{"compound": "orthorhombic VHgNaO₄", "space_group": "#74", "system": "compare: mixture", "method": "RPBE", "volume in RPBE [Å³ per atom]": 15.60, "formation energy in RPBE [eV per atom]": -1.554}
{"compound": "trigonal Ti₂C", "space_group": "#164", "system": "compare: mixture", "method": "RPBE", "volume in RPBE [Å³ per atom]": 13.66, "formation energy in RPBE [eV per atom]": -0.584}
{"compound": "monoclinic Ta₄Ti₂CaN₁₀", "space_group": "#8", "system": "compare: mixture", "method": "RPBE", "volume in RPBE [Å³ per atom]": 12.55, "formation energy in RPBE [eV per atom]": -1.009}
{"compound": "tetragonal RhNiPrAs₂", "space_group": "#129", "system": "compare: mixture", "method": "RPBE", "remark": "4f levels left out", "volume in RPBE [Å³ per atom]": 18.08, "formation energy in RPBE [eV per atom]": -0.828}
{"compound": "LaCo4B", "space_group": "P6/mmm", "system": "compare: mixture", "method": "RPBE", "volume in RPBE [Å³ per atom]": 13.36, "formation energy in RPBE [eV per atom]": -0.184, "largest moment on an atom in RPBE [μB]": 1.73}
{"compound": "orthorhombic NiHfB₂", "space_group": "#63", "system": "compare: mixture", "method": "RPBE", "volume in RPBE [Å³ per atom]": 10.38, "formation energy in RPBE [eV per atom]": -0.725}
{"compound": "Sc9Bi5O5", "space_group": "P4/n", "system": "compare: mixture", "method": "RPBE", "volume in RPBE [Å³ per atom]": 20.57, "formation energy in RPBE [eV per atom]": -1.805}
{"compound": "tetragonal SrO₂", "space_group": "#139", "system": "compare: structure", "method": "RPBE", "volume in RPBE [Å³ per atom]": 15.38, "formation energy in RPBE [eV per atom]": -1.701, "experimental value": "volume 13.76 Å³/atom (diffraction), formation enthalpy -641.42 kJ/mol (298 K)"}
{"compound": "monoclinic Al₁₃O₂₀", "space_group": "#12", "system": "compare: mixture", "method": "RPBE", "volume in RPBE [Å³ per atom]": 10.12, "formation energy in RPBE [eV per atom]": -2.714, "largest moment on an atom in RPBE [μB]": 0.22}
{"compound": "cubic AlPtNb", "space_group": "#216", "system": "compare: mixture", "method": "RPBE", "volume in RPBE [Å³ per atom]": 18.94, "formation energy in RPBE [eV per atom]": -0.692}
{"compound": "tetragonal La₅Ba₂As₄S₃", "space_group": "#139", "system": "compare: mixture", "method": "RPBE", "volume in RPBE [Å³ per atom]": 30.90, "formation energy in RPBE [eV per atom]": -1.745}
{"compound": "rhombohedral Ni₂CsTe₃", "space_group": "#166", "system": "compare: mixture", "method": "RPBE", "volume in RPBE [Å³ per atom]": 34.47, "formation energy in RPBE [eV per atom]": -0.403}
{"compound": "hexagonal Zn₈Au₂₄Th₄Ba₁₁Cs", "space_group": "#191", "system": "compare: mixture", "method": "RPBE", "volume in RPBE [Å³ per atom]": 28.92, "formation energy in RPBE [eV per atom]": -0.645}
{"compound": "B2 AlPd", "system": "compare: structure", "method": "RPBE", "volume in RPBE [Å³ per atom]": 14.87, "formation energy in RPBE [eV per atom]": -0.846, "experimental value": "AlPd (phase not stated): formation enthalpy -180 kJ/mol"}
{"compound": "monoclinic V₅S₈", "space_group": "#12", "system": "compare: elements", "method": "RPBE", "volume in RPBE [Å³ per atom]": 17.74, "formation energy in RPBE [eV per atom]": -0.870, "largest moment on an atom in RPBE [μB]": 1.69}
{"compound": "Ho14Si4As13", "space_group": "P-3m1", "system": "compare: mixture", "method": "RPBE", "remark": "4f levels left out", "volume in RPBE [Å³ per atom]": 24.18, "formation energy in RPBE [eV per atom]": -1.255}
{"compound": "trigonal Pt₂Ni", "space_group": "#164", "system": "compare: elements", "method": "RPBE", "volume in RPBE [Å³ per atom]": 14.64, "formation energy in RPBE [eV per atom]": -0.060, "largest moment on an atom in RPBE [μB]": 0.91}
{"compound": "cubic GaNi₂Mg", "space_group": "#225", "system": "compare: mixture", "method": "RPBE", "volume in RPBE [Å³ per atom]": 13.43, "formation energy in RPBE [eV per atom]": -0.304}